Simulation summary

## LaY2Cu3O6 (No. 12)
PBEsol+U results
remark: doubtful
orientationally averaged effective hole mass (harmonic average): 3.474 m0

## LiYS2 (No. 141)
HSE06 results
calculated lowest direct band-gap energy E_dir: 2.949 eV

## Ga2Al2Te3SSe2 (P1)
r2SCAN results
ρ_calc: 4.440 g/cm³
average nearest-neighbor distance: 2.420 Å
length of lattice vector a: 6.931 Å
unit-cell parameter b: 7.075 Å
lattice parameter c: 7.152 Å
mean S–neighbor distance (2 nearest neighbors): 2.215 Å

## Al2NP (No. 156), at p = 7.5 GPa
r2SCAN results
length of lattice vector a: 3.394 Å
lattice parameter c: 5.671 Å
ρ_calc: 2.905 g/cm³
average nearest-neighbor distance: 1.991 Å
shortest center-to-vertex distance in the Al coordination polyhedron: 1.870 Å
maximum distance from Al to its first-shell neighbors: 2.014 Å

## Ag10PtAu (No. 69), +3% biaxial strain in (100), no Poisson relaxation
SOGGA results
density of states N(E) averaged over approximately EF ± 0.4 eV: 0.290 states/eV per atom
elastic strain energy: 25.20 meV/atom
mean in-plane stress (negative in compression): 7.675 GPa

## NaBrF2 (No. 194), [0001] axis strained uniaxially by -0.5%
LDA results
elastic strain energy: 0.075 meV/atom
uniaxial tensile stress (negative in compression): -0.273 GPa

## WAu3 (No. 47)
HSE06 results
enthalpy of formation: 0.5 eV/atom

## CaCo2O6 (No. 162), [11-20] axis strained uniaxially by +2.25%
PBEsol+DMFT results
calculated electronic band gap: 0.0 eV

## Ca2La4Co3Ni (No. 8)
vdW-DF-cx results
remark: doubtful: it includes the strain energy of another functional's geometry
mixing enthalpy with respect to Cmmm CaLa2Ni2 and Cmmm CaLa2Co2: -3.612 meV/atom

## Na2Li2ZrO4 (No. 12)
r2SCAN results
remark: doubtful
orientationally averaged effective hole mass (harmonic average): 1.485 m0

## Ti6PtTe2 (P-62m)
r2SCAN results
density of states N(E) averaged over approximately EF ± 0.2 eV: 0.623 states/eV per atom

## MgCd2ZnSe4 (No. 6), at p = 1 GPa
optB88-vdW results
atomic volume: 27 Å³/atom

## CdI2-type SiS2
HSE06+D3 results
atomic volume: 18 Å³/atom
experiment: SiS2 (I-42d): volume = 21.34 Å³/atom (diffraction)

## VTa4MoC6 (No. 164)
r2SCAN+D3(BJ)-ATM results
enthalpy of formation: -0.6 eV/atom

## Pb2Sn2Se2TeS (No. 8)
LDA results
calculated electronic band gap: 0.2 eV

## BaPbTe2 (No. 166)
rMS-RPBEl results
enthalpy of formation: -1.1 eV/atom

## InGa3Al4As8 (No. 160)
MACE-MPA-0 (machine-learned potential) results
atomic volume: 24 Å³/atom

## SrCaMgAsBi (No. 36)
GLLB-SC results
calculated electronic band gap: 1.8 eV

## V5NbC2N4 (No. 38)
PBEsol results
incompressibility: 292 GPa

## Y2Rh3Al (No. 166)
r2SCAN results
ρ_calc: 7.999 g/cm³
average nearest-neighbor distance: 2.644 Å
length of lattice vector a: 5.623 Å
lattice parameter c: 11.68 Å
average nearest-neighbor distance at the 16-coordinate Y site: 3.171 Å

## ZrSi2O6 (No. 162)
PBEsol results
softest optical mode frequency at q = 0 (negative if unstable): 206.6 1/cm
one-third of the trace of the high-frequency dielectric tensor: 4.216
mean coefficient of linear thermal expansion at T = 300 K: 3.804 10⁻⁶/K
basal-plane linear expansion coefficient α⊥ at 300 K: 3.807 10⁻⁶/K
CTE ∥ c at 300 K: 3.797 10⁻⁶/K
mode-averaged Grüneisen parameter at T = 300 K: 1.034

## LiVCoAl (No. 216), biaxially strained by +2.4% in the (001) plane
PBEsol results
atomic volume: 12 Å³/atom

## HgBe3S3Se (No. 160), [11-20] axis strained uniaxially by -2%
HSE06 results
calculated lowest direct band-gap energy E_dir: 2.090 eV

## Ca4ZnO5 (No. 79)
PBEsol results
CBM effective mass: 0.41 m0

## Lu3NbO7 (No. 63)
r2SCAN+D3(BJ)-ATM results
orientationally averaged effective hole mass (harmonic average): 3.422 m0

## B5PAs2Sb2 (Imm2)
PBEsol results
remark: without LO-TO splitting
highest-frequency Γ mode without LO–TO splitting: 730 1/cm

## Ga3AlP2As2 (No. 156)
r2SCAN results
softest optical mode frequency at q = 0 (negative if unstable): 53.97 1/cm
one-third of the trace of the high-frequency dielectric tensor: 9.489
isotropically averaged refractive index n(λ → ∞): 3.080

## In2SnTe5 (P1)
WC results
calculated lowest direct band-gap energy E_dir: 0.815 eV

## SnMoTe4 (P-6m2)
r2SCAN+rVV10 results
atomic volume: 28 Å³/atom

## HfTiCu (No. 129)
optB88-vdW results
remark: doubtful: it includes the strain energy of another functional's geometry
enthalpy of formation: -0.1 eV/atom

## TiAg2Ga (No. 194)
SevenNet-l3i5 (machine-learned potential) results
Voigt–Reuss–Hill shear modulus: 14.07 GPa
polycrystalline Young's modulus (Hill): 40.37 GPa
C11: 129.8 GPa
C12: 119.8 GPa
C13: 68.95 GPa
C33: 150.5 GPa

## AlGaTe3 (No. 9), biaxially strained by +1% in the (100) plane
HSE12s results
calculated electronic band gap: 1.2 eV